DFT results

formula	symmetry	system	theory	remark	result	measured
cubic perovskite PbZrO₃	-	-	GGA-PBEsol	-	onset of the high-absorption region (α ≥ 10/μm) 3.140 eV; reflectivity at 589 nm 24.09 %; n at 589 nm 2.928; extinction coefficient k at 589 nm 0.000; n at 193 nm 2.199; extinction coefficient k at 193 nm 2.172	PbZrO3 (Pbam): refractive index 2.18 (at 589 nm, middle principal value)
Li4Cu3	I4/mmm	-	PET-OMat-S (machine-learned potential)	-	volume per atom 14.0 Å^3/atom	-
LiSeAsS	Cm	-	MN12-SX	-	onset of the high-absorption region (α ≥ 10/μm) 1.047 eV; reflectivity at 589 nm 36.59 %; n at 589 nm 2.773; extinction coefficient k at 589 nm 1.805; n at 193 nm 2.021; extinction coefficient k at 193 nm 1.388	-
Ag1 P1 Pd5	P4/mmm, #123	-	r²SCAN	-	lattice parameter along the a axis 3.937 angstrom; c lattice constant 6.919 angstrom; density 10.39 g/cm3; mean nearest-neighbor separation 2.516 angstrom	-
Ag2 Hg1 S2 Se2 Sn1	P1, #1	P1 ordering, 67% unlike pairs	GGA-PBEsol	-	volume per atom 25.6 Å^3/atom	-
hcp Fe	P63/mmc	+1% uniaxial strain along [1-100]	GGA-PBEsol	-	volume per atom 9.9 Å^3/atom	unstrained Fe (Im-3m): volume 11.64 Å³/atom (10 K, diffraction)
C₃₂H₃₄N₂O₂Te₂	P1̄, #2	-	rVV10	-	formation enthalpy -0.14 eV per atom	-
C₁₂H₁₆NiO₂Se₈	P1̄, #2	-	LDA+U	doubtful: the gap is so narrow that the bands may be inverted	directionally averaged hole effective mass (harmonic mean) 2.066 m₀	-
Ge1 S2 Sn1 Te2	P3̄m1, #164	-	r²SCAN	-	DOS near EF (about ±0.2 eV) 0.431 states/eV per atom	-
MgZn5S4Te2	R3	-	GGA-PBEsol	-	formation enthalpy -0.74 eV per atom	-
Al3 Cd2 Cr1 O8	R3̄m, #166	+3.38% shear, axes [112̄0] and [0001]	r²SCAN	-	maximum atom-resolved spin moment 2.902 μB; strain-induced change in total energy 2.305 meV atom⁻¹; tangential stress 2.038 GPa	-
Hf2 La4 O1	I4/mmm, #139	-	r²SCAN	-	calculated electronic band gap 0.00 eV	-
Fe2ZnSi	P4/mmm	+4.5% uniaxial strain along [001]	GGA-PBEsol	-	μ_orb of the most magnetic element 0.032 μB; strain-induced change in total energy 10.04 meV atom⁻¹; uniaxial stress (tension positive) 6.130 GPa	-
SnSi5Ge6	C222	-	HSE06	-	calculated min. direct gap 1.025 eV	-
BaLuAgS3	Cmcm	+1% biaxial strain in the (001) plane	GGA-PBEsol	-	calculated min. direct gap 1.756 eV	-
Ba2Sb3AsP2	P1	-	PET-OMat-S (machine-learned potential)	-	formation enthalpy -0.51 eV per atom	-